Formula  Symmetry  Case  Theory  Remark  Result  experimental value
B20 iron germanide  P213, #198  -  OFR2  -  formation energy -0.03 eV per atom  -
lorandite (TlAsS2)  -  on the r2SCAN+rVV10 structure  LAK  -  calculated least direct gap 2.14 eV  band gap = 2.25 eV (lorandite, single crystal, polarized optical spectroscopy)
orthorhombic Ag8SnSe6  -  -  optB88-vdW  it relaxed far from the starting structure  formation energy -0.12 eV per atom  formation enthalpy = -320.4 kJ/mol, or -0.2214 eV/atom (EMF with Ag4RbI5 solid electrolyte)
aluminum iodide  P21/c, #14  -  LAK  -  formation energy -0.70 eV per atom  formation enthalpy = -75 kcal/mol, or -0.813 eV/atom (298 K)
Nb2CAs MAX phase  -  -  r²SCAN+D4  -  bulk modulus 220 GPa  bulk modulus = 224 GPa (MAX phase)
Ti2Ag  I4/mmm  -  B3LYP  -  lattice constant a 2.967 Å; lattice constant c 12.026 Å  a = 2.95 Å (MoSi2 type (C11b))
Tl3TaS4  I-43m, #217  -  DFT-PBE  -  formation energy -0.69 eV per atom  -
manganese phosphorus triselenide  R-3, #148  -  DFT-PBE  -  formation energy -0.27 eV per atom  -